Calculated properties

Rb<sub>2</sub>CaZn<sub>2</sub>Si<sub>2</sub>H<sub>10</sub> (P-1, no. 2) was studied in HSE, where its calculated band gap equals 3.7 eV.

Ba<sub>2</sub>CaB<sub>6</sub>O<sub>12</sub> (R-3, no. 148) was studied in r²SCAN, where its volume equals 12 Å³/atom. Experimentally, it has a volume of 12.48 Å³/atom (diffraction).

A (101) slab of MgGa<sub>2</sub>Te<sub>4</sub> (I-4, no. 82) was studied in r²SCAN, where its surface energy equals 0.4 J/m2.

Within vdW-DF-cx, TaSeCl (P31m, no. 157) is found to have a net magnetic moment of 0.0 μB/atom.

Within HSE, Tm2GeO5 (C2/c) (remark: 4f moments left out) is found to have a net magnetic moment of 0.0 μB/atom.

Within r²SCAN, Sc4Ir3Hg2 (I4/mmm) is found to have a density of 11.68 g/cm³, an energy above competing phases of 3 meV/atom, a cohesive energy of 5.13 eV/atom and a states at Fermi level of 0.25 per eV per atom.

BaAlF5 (P21/c) was studied in r²SCAN, where its density equals 4.54 g/cm³, its energy above competing phases equals -3 meV/atom and its cohesive energy equals 5.50 eV/atom. As measured, BaAlF5 (α, orthorhombic, P212121) has a density of 4.53 g/cm³ (powder).

ordered BaSnAs<sub>0.5</sub>P<sub>1.5</sub> (Fmm2, no. 42) was studied in r2SCANh, where its formation energy equals -0.7 eV/atom.

Within r²SCAN, Cs<sub>2</sub>Pt<sub>3</sub>Ge<sub>3</sub> (Cmcm, no. 63) is found to have a formation energy of -0.4 eV/atom.

A (321) slab of Ba<sub>4</sub>P<sub>2</sub>S (I-42d, no. 122) was studied in r2SCAN+rVV10, where its surface energy equals 0.7 J/m2.

Within r2SCAN+rVV10, Cu4Pt5IrTe11I4 (C2/m) is found to have a shear modulus of 18 GPa and a Young's modulus of 47 GPa.

Bi<sub>5</sub>Cu<sub>6</sub>Au(P<sub>2</sub>Se<sub>6</sub>)<sub>6</sub> (C2, no. 5) was studied in r2SCAN+D4, where its calculated band gap equals 0.1 eV.